Simulation summary

| formula | symmetry | system | theory | result | lab value |
|---|---|---|---|---|---|
| VOF3 | Pnc2 | -1.5% biaxial strain in the (100) plane | PET-OMat-S+D3(BJ) (machine-learned potential) | volume 13.3 Å³ per atom | unstrained VOF3 (P21/c): volume 13.02 Å³/atom (183 K, diffraction) |
| MgZnSe2 | No. 156 | - | DFT-PBE | mean electron mass 0.13 electron masses | - |
| GeHf2O6 | No. 5 | +3.6% biaxial strain in the (100) plane | DFT-PBE | longest distance from O to its first shell of neighbours 1.962 Å; strain normal to the (100) plane -0.749 % | - |
| Ga5PSb4 | No. 123 | - | DFT (r2SCAN) | volume 21.7 Å³ per atom | - |